Computed values

[r²SCAN] SiMo4Ge7 (space group Pm), +3% biaxial strain in the (001) plane: volume = 16 Å³/atom
[GGA-PBE] NiCuSnBi (space group Pmm2): volume = 20 Å³/atom
[MEAM (force field)] hexagonal close-packed Al, ε_biax = -1.6% in the (0001) plane: volume = 16 Å³/atom; vs expt.: unstrained Al (Fm-3m): volume = 16.60 Å³/atom (diffraction)
[r²SCAN+rVV10] Sn2CGe (space group Pmm2) (remark: doubtful: it relaxed to a cell whose proportions differ from the given one's by over 8%): volume = 21 Å³/atom
[PET-MAD-S 1.6 (machine-learned potential)] LiNbO3 (space group P21/c): volume = 12 Å³/atom; vs expt.: LiNbO3 (R3c): volume = 10.62 Å³/atom (diffraction)
[WC] LaPt2Si2 (space group P4/nmm): volume = 18 Å³/atom
[WC] antiperovskite Lu3InN (space group Pm-3m): volume = 20 Å³/atom; vs expt.: volume = 20.39 Å³/atom (diffraction)
[PBE+D3(BJ)] TaMo3S5Se3 (space group Pm), uniaxial [001] strain of +1.5%: volume = 19 Å³/atom
[GFN1-xTB (tight binding)] Sn7Si (space group P-43m): volume = 32 Å³/atom
[MACE-MPA-0 (machine-learned potential)] Bi2TeO6 (space group R-3): volume = 16 Å³/atom
[r²SCAN] TaW4Ti3 (space group Cmmm): volume = 16 Å³/atom
[revPBE] In2AlGaO6 (space group R3): volume = 11 Å³/atom
[GGA-PBEsol] CuS (space group P42/mmc), uniaxial [110] strain of -1.5%: volume = 18 Å³/atom; vs expt.: unstrained CuS (P63/mmc): volume = 17.01 Å³/atom (diffraction)
[PET-OMat-S (machine-learned potential)] SbAl2PAs2 (space group Cm): volume = 26 Å³/atom
[GGA-PBEsol] RhCuAl2 (space group P4/mmm), ε_biax = +1% in the (001) plane: volume = 13 Å³/atom
[DFT-LDA] Pb2SSe (space group R-3m): volume = 26 Å³/atom